Simulation summary

compound & symmetry & system & theory & remark & result & lab value \\
\hline
alpha-ThSi2-type lanthanum disilicide & - & - & Meep, on r²SCAN & - & contrast of the mask's dense lines 93.1 %; mask's difference in best focus between two pitches 10.3 nm & - \\
Hg$_{2}$CdZnSe$_{4}$ & P$\bar{4}$2m & - & r²SCAN & - & volume 27.5 Å³/atom & - \\
monoclinic zinc metasilicate pyroxene & - & - & G0W0 with spin-orbit coupling & - & calculated band gap 6.63 eV & - \\
TiO (titanium monoxide) & P6$_{3}$/mmc & - & r²SCAN+U & - & volume 10.0 Å³/atom & TiO (Fm-3m): volume 9.89 Å³/atom (diffraction) \\
KBaPb$_{2}$Hf$_{2}$TiTaS$_{12}$ & P1 & - & Meep, on r²SCAN with the gap of HSE06 & - & wire-grid extinction ratio at 248 nm 27.8 dB; wire-grid transmittance at 248 nm 44 % & - \\
Cs2MgGeTe4 & C2 & (100) surface & r²SCAN+rVV10 & - & surface energy 0.26 J/m2 & - \\
K$_{3}$Nb$_{3}$O$_{6}$(BO$_{3}$)$_{2}$ & P31m & - & at 0 K, r²SCAN & - & largest clamped Pockels coefficient r 35.89 pm/V; clamped n³r in the best direction 288.9 pm/V; largest clamped n³r over the permittivity along the field 14.50 pm/V & - \\
AgCuGeSe3 & Cc & - & r²SCAN & - & calculated band gap 0.09 eV & - \\
Ga$_{2}$AlAs$_{3}$ & C2 & - & HSEsol & - & calculated band gap 1.92 eV & - \\
Cs$_{3}$AsTe$_{3}$ & P2$_{1}$3 & - & r²SCAN+rVV10 & - & net magnetic moment 0.00 μB/atom & - \\
LiYSi & P63/mmc & - & GGA-PBEsol & - & shear modulus 49 GPa; Young's modulus 119 GPa & - \\
rhombohedral bismuth ferrite & - & - & PBEsol+U & without LO-TO splitting & highest zone-center phonon frequency 620 cm-1 & highest zone-centre phonon 598.84 cm⁻¹ (R3c, E mode, highest Raman-active mode) \\